Calculations on InGaAl4P2As4 (space group Cm) (+1% biaxial strain in the (100) plane) with hybrid DFT (HSE06) yield a calculated smallest direct gap of 2.286 eV.

Calculations on Ga₄AgRu₂ (space group I4/mmm) with HISS+SOC yield a calculated band gap of 0.00 eV.

Calculations on Ga₂Fe₂YC (space group P4/mmm) with optB88-vdW+SOC yield a density of states within about 0.2 eV of the Fermi level of 0.627 states/eV per atom.

With DFT (r2SCAN), we obtain for CaAuB (space group P-6m2) a density of 7.558 g/cm³, a mean distance to the nearest neighbour of 2.502 Å, a lattice constant a of 3.833 Å, a lattice constant c of 4.279 Å and a mean distance from the Au site to its 3 nearest neighbours of 2.213 Å.

Calculations on SnLiY₂ (space group P4/mmm) with PET-OMAD-S (machine-learned potential) (remark: without LO-TO splitting) yield a top optical phonon of 340 cm⁻¹.

Calculations on ZrGeS₃Te (space group P3m1) with hybrid DFT (HSE06) (remark: doubtful: it includes the strain energy of another functional's geometry) yield an energy of formation of -0.74 eV per atom.

With DFT (PBEsol), we obtain for antifluorite lithium telluride (space group Fm3̄m) a volume of 22.3 Å³ per atom. In the lab, it shows a volume of 22.93 Å³/atom (diffraction).

Calculations on Cd₅MgSe₆ (space group P3m1) with DFT (r2SCAN) yield a density of 5.158 g/cm³, a mean distance to the nearest neighbour of 2.635 Å, a lattice constant a of 4.321 Å, a lattice constant c of 21.11 Å and a mean distance from the Se site to its 4 nearest neighbours of 2.644 Å.

With rVV10, we obtain for PtSn₂S₅Se (space group P3m1) a lowest optical phonon at the zone centre (negative if imaginary) of 25.07 cm⁻¹.

Calculations on strontium pyrotantalate (space group Cmcm) (under +3.38% shear between [100] and [001]) with DFT (r2SCAN) (remark: without LO-TO splitting) yield a top optical phonon of 878 cm⁻¹.

Calculations on TiZrTaSe6 (space group P3m1) (-0.75% biaxial strain in the (0001) plane) with r2SCAN+rVV10 yield a lattice constant a of 3.582 Å, a lattice constant c of 18.56 Å, a density of 6.392 g/cm³, a mean distance to the nearest neighbour of 2.607 Å, a shortest distance from Se to its first shell of neighbours of 2.557 Å and a longest distance from Se to its first shell of neighbours of 2.655 Å.

With hybrid DFT (HSE06), we obtain for zinc-blende boron nitride (under +2.25% shear between [110] and [001]) a calculated band gap of 5.74 eV. Measurements on unstrained BN (β, F-43m) find a band gap of 6.27 eV (indirect).

Calculations on Sc₄Se₃STe₂ (space group C2) (biaxially strained by -1% in the (010) plane) with DFT (PBEsol) (remark: without LO-TO splitting) yield a top optical phonon of 298 cm⁻¹.

With r2SCAN+rVV10+SOC, we obtain for ZnPb4Se2Te3 (space group I-4m2) an energy of formation of -0.23 eV per atom.

Calculations on Ta5VC6 (space group P-3m1) with DFT (PBEsol) yield a lowest optical phonon at the zone centre (negative if imaginary) of 80.24 cm⁻¹.

With HISS, we obtain for Al₃Ga₂P₄As (space group Imm2) (biaxially strained by -2.4% in the (010) plane) a calculated band gap of 2.11 eV.